Task: estimate the PBEsol result for Pb9Si (R3m) (remark: doubtful).
Answer: DOS near E_F (about ±0.2 eV) 0.275 states/eV per atom

Task: estimate the vdW-DF-C09 result for Nb2S3Se (P3m1) (remark: doubtful).
Answer: DOS near E_F (about ±0.4 eV) 0.697 states/eV per atom

Q: What does PET-OMAD-S (machine-learned potential) give for Ba3Pb3Nb4S16 (C2/m)?
A: The ΔE_f is -1.05 eV/atom.

Q: What does PBEsol give for Pb3Ge5 (P3m1)?
A: The ΔE_f is 0.25 eV/atom.

Task: estimate the rev-vdW-DF2 result for MoReSn2S8 (Pmm2).
Answer: V/N 20.7 Å^3/atom

Task: estimate the PBEsol result for cobalt monohydride (CoH) (Fm-3m).
Answer: magnetization M 0.56 μB per atom

Q: What does PBEsol give for rock-salt LiCl (Fm-3m)?
A: The V/N is 16.2 Å^3/atom.
In experiments on it, the volume is 17.00 Å³/atom (diffraction).

Q: What does GFN1-xTB (tight binding) give for a freestanding sheet of Mo2S3Se (-0.75% uniaxial strain along the shortest lattice vector)?
A: The directional harmonic mean hole mass ⟨1/m_h*⟩⁻¹ is 1.345 m₀, the strain energy E_s is 0.433 meV atom⁻¹ and the uniaxial stress (tension positive) is -0.599 N/m.